Computed values

ordered GaTe₀.₅Se₀.₅ (space group R3m, rhombohedral)
functional: PBE+D3(BJ)
lattice constant a: 3.938 Å
lattice constant c: 24.27 Å
density: 5.288 g/cm³
mean distance to the nearest neighbour: 2.513 Å
shortest distance from Ga to its first shell of neighbours: 2.442 Å
longest distance from Ga to its first shell of neighbours: 2.637 Å

Zr₂HfS₆ (space group P3̄m1, trigonal), 2 GPa
functional: PBE
lattice constant a: 4.713 Å
lattice constant c: 8.839 Å
density: 5.403 g/cm³
mean distance to the nearest neighbour: 2.544 Å
mean distance from the S site to its 4 nearest neighbours: 2.699 Å

AlScLu₂O₆ (space group I4/m, tetragonal), 4 GPa
functional: r2SCAN
lattice constant a: 5.325 Å
lattice constant c: 7.578 Å
density: 8.004 g/cm³
mean distance to the nearest neighbour: 1.956 Å
shortest distance from O to its first shell of neighbours: 1.808 Å
longest distance from O to its first shell of neighbours: 2.300 Å

InAlB₂Sb₄ (space group P4̄m2, tetragonal), (110) plane strained biaxially by -1%
functional: PBE
lattice constant a: 4.067 Å
lattice constant c: 24.14 Å
density: 5.413 g/cm³
mean distance to the nearest neighbour: 2.460 Å
shortest distance from In to its first shell of neighbours: 2.775 Å
longest distance from In to its first shell of neighbours: 2.777 Å

InGaAlP3 (space group Imm2), -1.5% biaxial strain in the (001) plane
functional: PBE
lattice constant a: 3.930 Å
lattice constant b: 3.936 Å
lattice constant c: 17.24 Å
density: 3.791 g/cm³
mean distance to the nearest neighbour: 2.409 Å
shortest distance from Al to its first shell of neighbours: 2.378 Å

GaAl2B2N5 (space group Cm), +2% uniaxial strain along [001]
functional: PBEsol
lattice constant a: 14.90 Å
lattice constant b: 2.857 Å
lattice constant c: 4.267 Å
density: 4.106 g/cm³
mean distance to the nearest neighbour: 1.691 Å
shortest distance from N to its first shell of neighbours: 1.566 Å

VMoS₄ (space group P6̄m2, hexagonal), (0001) plane strained biaxially by +1%
functional: PBE+D3(BJ)
lattice constant a: 3.175 Å
lattice constant c: 11.78 Å
density: 4.445 g/cm³
mean distance to the nearest neighbour: 2.377 Å
shortest distance from V to its first shell of neighbours: 2.351 Å
longest distance from V to its first shell of neighbours: 2.351 Å

Ni₂SrGe₂ (space group I4/mmm, tetragonal), +1% [001] uniaxial strain
functional: PBE
lattice constant a: 4.189 Å
lattice constant c: 10.45 Å
density: 6.343 g/cm³
mean distance to the nearest neighbour: 2.567 Å
shortest distance from Sr to its first shell of neighbours: 3.311 Å
longest distance from Sr to its first shell of neighbours: 3.745 Å
observed: unstrained Ni2SrGe2 (ThCr2Si2 type, I4/mmm): a = 4.178, c = 10.252 Å (polycrystal, powder X-ray diffraction)

ordered Mg₀.₃₇₅Zn₀.₆₂₅Te (space group Pmm2, orthorhombic), ordering with Pmm2 symmetry, 54% of pairs unlike
functional: r2SCAN
lattice constant a: 4.404 Å
lattice constant b: 17.65 Å
lattice constant c: 6.270 Å
density: 4.841 g/cm³
mean distance to the nearest neighbour: 2.681 Å

CdPbSSe (space group R3m, rhombohedral), -2% [0001] uniaxial strain
functional: PBEsol
lattice constant a: 4.101 Å
lattice constant c: 19.53 Å
density: 7.540 g/cm³
mean distance to the nearest neighbour: 2.810 Å
shortest distance from Se to its first shell of neighbours: 2.827 Å
longest distance from Se to its first shell of neighbours: 3.003 Å

CsCl-type RuTi, 4 GPa
functional: PBEsol
lattice constant a: 3.027 Å
density: 8.915 g/cm³
mean distance to the nearest neighbour: 2.622 Å
shortest distance from Ru to its first shell of neighbours: 2.622 Å
longest distance from Ru to its first shell of neighbours: 2.622 Å
change in volume: -1.646 %
observed: RuTi (B2, Pm-3m) at ambient pressure: a = 3.067 Å

PdLu₄Ge₈ (space group Pmm2, orthorhombic), 5 GPa
functional: PBEsol
lattice constant a: 3.838 Å
lattice constant b: 3.906 Å
lattice constant c: 15.70 Å
density: 9.790 g/cm³
mean distance to the nearest neighbour: 2.635 Å
shortest distance from Pd to its first shell of neighbours: 2.375 Å

clinoenstatite-type MgGeO₃
functional: PBE
lattice constant a: 9.718 Å
lattice constant b: 9.053 Å
lattice constant c: 5.227 Å
density: 4.266 g/cm³
mean distance to the nearest neighbour: 1.820 Å
β of the conventional cell: 101.1 °
observed: a = 9.59, b = 8.923, c = 5.155 Å (high clinopyroxene, 40 K, X-ray powder diffraction, on the paper's own axes); MgGeO3 (ilmenite, R-3): density 4.97 g/cm³

Hf₃CN₂ (space group P2₁/m, monoclinic), (001) plane strained biaxially by -1%
functional: r2SCAN
lattice constant a: 5.527 Å
lattice constant b: 3.189 Å
lattice constant c: 7.934 Å
density: 13.67 g/cm³
mean distance to the nearest neighbour: 2.245 Å
shortest distance from C to its first shell of neighbours: 2.232 Å

HfZrSnS6 (space group P3m1)
functional: PBE+D3(BJ)
lattice constant a: 3.632 Å
lattice constant c: 17.28 Å
density: 4.885 g/cm³
mean distance to the nearest neighbour: 2.557 Å
shortest distance from Zr to its first shell of neighbours: 2.556 Å
longest distance from Zr to its first shell of neighbours: 2.557 Å

WTaS₄ (space group P6̄m2, hexagonal), (0001) plane strained biaxially by +1%
functional: PBE+D3(BJ)
lattice constant a: 3.260 Å
lattice constant c: 12.00 Å
density: 7.411 g/cm³
mean distance to the nearest neighbour: 2.443 Å
shortest distance from W to its first shell of neighbours: 2.429 Å
longest distance from W to its first shell of neighbours: 2.429 Å